Computed values

- Nb$_{3}$P$_{6}$TeO$_{24}$ (R3, #146): HSE06 theoretical least direct gap 1.12 eV
- Ca$_{3}$PtP$_{2}$ (Pnma, #62): HSE06 theoretical least direct gap 0.47 eV, theoretical band gap with spin-orbit coupling 0.46 eV, theoretical least direct gap with spin-orbit coupling 0.51 eV
- EuY2TaO7 (Cmcm): HSE06 theoretical least direct gap 3.15 eV
- ErCrO$_{4}$ (I4$_{1}$22, #98): HSE06 (remark: 4f levels left out) theoretical least direct gap 2.33 eV
- type-II clathrate Ge (Fd-3m, #227): r²SCAN theoretical least direct gap 1.06 eV
- weberite Cd$_{2}$Sb$_{2}$O$_{7}$: r²SCAN theoretical least direct gap 1.51 eV, theoretical band gap with spin-orbit coupling 1.51 eV
- Tl$_{3}$PbCd$_{2}$F$_{9}$ (P-3m1, #164): HSE06 theoretical least direct gap 4.41 eV, theoretical band gap with spin-orbit coupling 4.21 eV, theoretical least direct gap with spin-orbit coupling 4.21 eV
- MgFeTiO$_{4}$ (P4$_{1}$, #76): r2SCAN+U theoretical least direct gap 2.36 eV
- RbAmPS$_{4}$ (P2$_{1}$/m, #11): r2SCAN+rVV10 theoretical least direct gap 0.43 eV, theoretical band gap with spin-orbit coupling 0.05 eV
- CoPO$_{4}$ (Cmcm, #63): HSE06 theoretical least direct gap 2.74 eV
- Rb$_{2}$Na$_{3}$ReO$_{6}$ (C2/m, #12): HSE06 theoretical least direct gap 3.57 eV, theoretical band gap with spin-orbit coupling 3.51 eV, theoretical least direct gap with spin-orbit coupling 3.51 eV
- Tl2Y2UTe6 (C2/m): HSE06 theoretical least direct gap 1.47 eV
- Na3LaU2S6 (C2/m): HSE06 theoretical least direct gap 0.77 eV
- CaMgHgF6 (P42nm): HSE06 theoretical least direct gap 5.35 eV, theoretical band gap with spin-orbit coupling 4.88 eV, theoretical least direct gap with spin-orbit coupling 5.23 eV
- Cd4MnTe5 (I-4): HSE06 theoretical least direct gap 1.93 eV, theoretical band gap with spin-orbit coupling 1.71 eV [expt.: Cd4MnTe5 (alloy, F-43m): band gap = 1.72 eV (UV-visible-NIR absorption edge)]
- Li$_{2}$MgGeBr$_{6}$ (R3, #146): r2SCAN+rVV10 theoretical least direct gap 3.73 eV